Computed values

crystal	symmetry	system	experiment	theory	remark	result
AlB2-type ScB2	P6/mmm	-	density = 3.67 g/cm³ (hexagonal)	r²SCAN	-	density 3.67 g/cm³; E_hull (compound itself excluded from the hull) -463 meV/atom; atomisation energy per atom 6.37 eV per atom; DOS at E_F 0.283 per eV per atom
trigonal La3Ga3Al2SnO14	P321	-	-	r²SCAN	-	average volume per atom 13.1 Å³ per atom
orthorhombic CsSmMnSe3	Cmcm	-	volume = 31.32 Å³/atom (153 K, diffraction)	r2SCAN+rVV10	-	average volume per atom 31.0 Å³ per atom
monoclinic BaCaFe4O7	Cc	transition: Néel	-	HSE06 fit to orders	-	Curie–Weiss temperature Θ_CW from a spin-model fit to HSE06 energies of magnetic orders -619 K
orthorhombic MnTiO3	Pnma	-	MnTiO3 (R-3): density = 4.54 g/cm³ (298 K)	r²SCAN	-	density 4.90 g/cm³; E_hull (compound itself excluded from the hull) 58 meV/atom; atomisation energy per atom 6.06 eV per atom
rhombohedral CsMo6Te7	R-3	-	-	r²SCAN	-	bulk elastic modulus 30 GPa
tetragonal Na2CdSiO4	I-42m	-	-	r²SCAN	-	density 3.84 g/cm³; E_hull (compound itself excluded from the hull) 48 meV/atom
monoclinic Mn3Se2S4(201) surface	P21/c	-	-	r²SCAN	may be polar	surface energy σ 0.55 J m⁻²
orthorhombic La2MgO4	Cmce	-	-	HSE	-	calculated band-gap energy 4.85 eV
cubic SrCaGe	F-43m	-	-	r²SCAN	-	formation energy from the elements -0.67 eV per atom
monoclinic Cu2NiSiO5	C2/m	-	-	r2SCAN+U	-	stabilisation energy of non-collinear magnetic order with respect to the lowest-energy collinear order 0.5 meV per magnetic atom; energy gain of noncollinear order at fixed geometry 0.4 meV per magnetic atom; energy gain of noncoplanar order over the lowest coplanar or collinear state 0.0 meV per magnetic atom; stabilization energy of the most stable spin configuration found, collinear or not, relative to the trial's own configuration 0.5 meV per magnetic atom; angle between the nearest non-collinear spins 80 deg; resultant moment per magnetic site with spin orientations relaxed 0.00 μB
Si2ON2	Cmc21	(110) surface	-	r2SCAN+rVV10	-	VBM depth below vacuum 6.93 eV